First-principles data

- LaZrCo2Si2 in P-3m1: MACE-MPA-0 (machine-learned potential) elastic stiffness constant C44 52.52 GPa, Hill-averaged Poisson ratio 0.282, longitudinal sound velocity v_l (polycrystalline) 5.606 km s⁻¹, transverse acoustic velocity v_T in polycrystalline form 3.089 km s⁻¹, Debye temperature derived from elastic moduli 391.1 K
- rutile GeO2 in P42/mnm, -2% uniaxial strain along [110]: DFT (LDA) ΔE vs. the undeformed cell 5.507 meV atom⁻¹, σ (uniaxial, tension positive) -9.850 GPa
- InCuSn in F4̄3m, no. 216: OFR2 volume 21 Å^3/atom
- InAl₂P₃ in P3m1, no. 156, pressure: 3 GPa: DFT (r2SCAN) lowest optical phonon frequency at Γ (imaginary shown as negative) 65.95 1/cm, directionally averaged lattice thermal conductivity κ_L at 300 K 37.53 W m⁻¹ K⁻¹, lattice contribution to the thermal conductivity normal to the c axis at 300 K 45.34 W m⁻¹ K⁻¹, κ_L along the c axis at 300 K 21.90 W m⁻¹ K⁻¹, orientation-averaged phonon thermal conductivity at 300 K for isotopically pure material 37.62 W m⁻¹ K⁻¹
- Ba₄Cd in P1̄, no. 2: HISS calculated E_gap 0.0 eV
- CsPb₂F₅ in I4/mmm, no. 139, -1.6% strain applied along the [100] axis: DFT (r2SCAN) static dielectric constant κ 18
- LaPt₄Zn₂ in I4/mmm, no. 139: DFT (r2SCAN) density 14.32 g/cm³, mean distance to the closest neighbouring atom 2.736 Å, unit-cell parameter a 6.775 Å, c-axis lattice parameter 5.307 Å, ⟨d⟩ from the Pt site to its 11 NNs 2.875 Å
- ordered Cd₀.₅Hg₀.₅Se in Cm, no. 8, -1.5% (001) biaxial strain: Stillinger-Weber (force field) ΔE vs. the undeformed cell 3.567 meV atom⁻¹, average in-plane normal stress (+ tensile, − compressive) -1.386 GPa
- Mg₂GeO₄ in Imma, no. 74, +2% strain applied along the [001] axis: DFT (r2SCAN) (remark: without LO-TO splitting) highest-frequency Γ mode without LO–TO splitting 795 1/cm [experiment: unstrained Mg2GeO4 (Fd-3m): highest zone-centre phonon 777 cm⁻¹ (powder, Raman)]
- LiPtAl₂ in Fm3̄m, no. 225: HISS volume 14 Å^3/atom [experiment: volume 13.44 Å³/atom (diffraction)]
- LaZnGa in P6₃/mmc, no. 194: HSEsol (remark: without LO-TO splitting) highest-frequency Γ mode without LO–TO splitting 199 1/cm
- Si₄C₃Ge in P4̄3m, no. 215, pressure: 6 GPa: WC+SOC electronic density of states near the Fermi level (within about 0.2 eV) 0.134 states/eV per atom
- CdIn₂SiO₆ in R3̄, no. 148: SevenNet-l3i5 (machine-learned potential) lowest optical phonon frequency at Γ (imaginary shown as negative) 93.30 1/cm
- YMoN₃ in Ama2, no. 40: PET-MAD-S 1.6 (machine-learned potential) K_0 138 GPa
- Sr2In2Si2PN5 in P1: r2SCAN+SOC ΔE_f -0.8 eV atom⁻¹
- RbInPH in P6₃mc, no. 186: M05-2X calculated direct gap E_g,dir 4.150 eV